Computed values

[CHGNet 0.3.0 (machine-learned potential)] Al3GaO6 (space group R-3, #148), -1.5% axial strain in the [0001] direction: strain energy per atom = 1.821 meV per atom, stress along the uniaxial loading direction (positive for tension) = -4.191 GPa
[PBEsol] InP, 2D form: a = 4.328 angstrom, mean nearest-neighbor separation = 2.660 angstrom, vertical distance between the top and bottom atoms = 3.094 angstrom
[rev-vdW-DF2] Ge8SSe3Te4 (space group Pm, #6), under uniaxial strain of +2.4% in the [010] direction, other dimensions fixed: effective mass of electrons = 0.30 m₀
[PBEsol] KInHf2O6 (space group I-42m), at 4 GPa: volume per atom = 12.5 Å³ per atom
[PBE] MgRuSn4 (space group I4/mcm), -1.2% biaxial strain in the (001) plane: volume per atom = 21.9 Å³ per atom [experimental value: unstrained MgRuSn4 (I4/mcm): volume 21.21 Å³/atom (diffraction)]
[PBE] SnPbTi2O6 (space group R-3, #148): volume per atom = 15.9 Å³ per atom
[PET-OMat-S (machine-learned potential)] AlIn6P4As3 (space group R3m, #160), +0.5% axial strain in the [0001] direction: volume per atom = 27.0 Å³ per atom
[GW (G0W0 from PBE)] NbLiO2 (space group P63/mmc, #194), under biaxial strain of +1% in the (0001) plane, other dimensions fixed: calculated direct band gap = 2.340 eV
[PBEsol] NbYO4 (space group P-4m2, #115) (remark: without LO-TO splitting): highest-frequency Γ mode without LO–TO splitting = 648 1/cm [experimental value: NbYO4 (M fergusonite (monoclinic), C2/c): highest zone-centre phonon 832 cm⁻¹ (Raman-active modes only, Raman spectroscopy)]
[PET-OMAD-S (machine-learned potential)] Ta2P3 (space group Pnma, #62): Voigt–Reuss–Hill shear modulus = 75.53 GPa, Hill Young's modulus E_H = 196.6 GPa, ν (Hill average) = 0.301, aggregate compressional wave velocity V_P = 5.224 km s⁻¹, aggregate shear-wave velocity V_S = 2.787 km s⁻¹, Debye temperature derived from elastic moduli = 371.5 K
[PBEsol] Cu6RhIr (space group P-6m2, #187): electronic DOS in a window of about ±0.2 eV centered on the Fermi energy = 0.890 states/eV per atom
[r2SCAN] Ge5HfN8 (space group I-4, #82): calculated VBM–CBM gap = 2.16 eV